Simulation summary

Q: What does PBE give for Ta2NbN3 (P-6)?
A: The cell parameter a is 5.232 Å and the lattice parameter c is 2.921 Å.

Task: estimate the PBEsol result for the point defect As_Se (site 2 of 4) in ordered Mg0.2Cd0.8S0.2Se0.8 (Imm2) (25% As).
Answer: cell parameter a 4.162 Å, cell length b 4.160 Å, lattice parameter c 31.03 Å, mean distance between the dopant and its 4 nearest neighbours 2.631 Å and relative variation of the volume per atom -0.639 %

Task: estimate the PBEsol result for a (101) film of BaMn2P2 (about 7 Å thick).
Answer: cell parameter a 3.764 Å, cell length b 13.19 Å, average nearest-neighbor distance 2.417 Å and vertical height h between the lowest and highest atoms 6.041 Å

Q: What does r2SCAN+D3(BJ) give for In4Se3S (Cm)?
A: The cell parameter a is 16.91 Å, the cell length b is 3.985 Å, the lattice parameter c is 6.898 Å, the crystal density is 5.253 g/cm3, the average nearest-neighbor distance is 2.600 Å and the lattice angle β of the conventional cell is 97.77 deg.

Task: estimate the PBE result for In2O3 (Pbcn).
Answer: cell parameter a 8.086 Å, cell length b 5.593 Å, lattice parameter c 5.685 Å, crystal density 7.172 g/cm3, average nearest-neighbor distance 2.171 Å and minimum interatomic distance 2.165 Å
As measured, it has a = 7.929, b = 5.482, c = 5.59 Å (powder, on the paper's own axes). As measured, In2O3 (bixbyite, Ia-3) has a density of 7.17 g/cm³ (theoretical (X-ray) density).

Task: estimate the LDA result for the point defect Sb_Ge (next to 3 Ge and 1 Si) in Ge2Si (Pmn2_1) (1 in 16).
Answer: cell parameter a 3.941 Å, cell length b 12.00 Å, lattice parameter c 5.541 Å, mean distance between the dopant and its 4 nearest neighbours 2.600 Å and relative variation of the volume per atom 2.244 %

Task: estimate the r2SCAN result for ordered In0.75Ga0.25P (Amm2).
Answer: cell parameter a 4.093 Å, cell length b 8.197 Å and lattice parameter c 11.61 Å

Q: What does PBEsol give for Ru2Pt (R32)?
A: The cell parameter a is 4.706 Å and the lattice parameter c is 13.01 Å.